vacant triply coordinated oxygen site next to a single Sn atom in HfO₂ with Δμ(O) set to −2 eV / VASP (PBEsol, Makov-Payne) / first-electron trap depth: 1.80 eV / relaxation energy of the first added electron: 1.35 eV / optical trap energy of the first electron: 3.15 eV / correlation energy U of the defect center: -0.512 eV / E_binding: 0.393 eV
AuPtSr₂ (Fm3̄m), (1 1 0) facet / DFT-r2SCAN / E_surf: 0.64 J/m2
Zr4ICl3 (Pm) / optB86b-vdW / mass density: 5.07 g/cm^3 / ΔE vs. competing phases: 22 meV atom⁻¹ / electronic density of states at the Fermi level N(EF): 0.17 per eV per atom
C40 CrSi₂ (P6₂22) / TASK / calculated band gap Eg: 0.59 eV [observed: band gap 0.35 eV]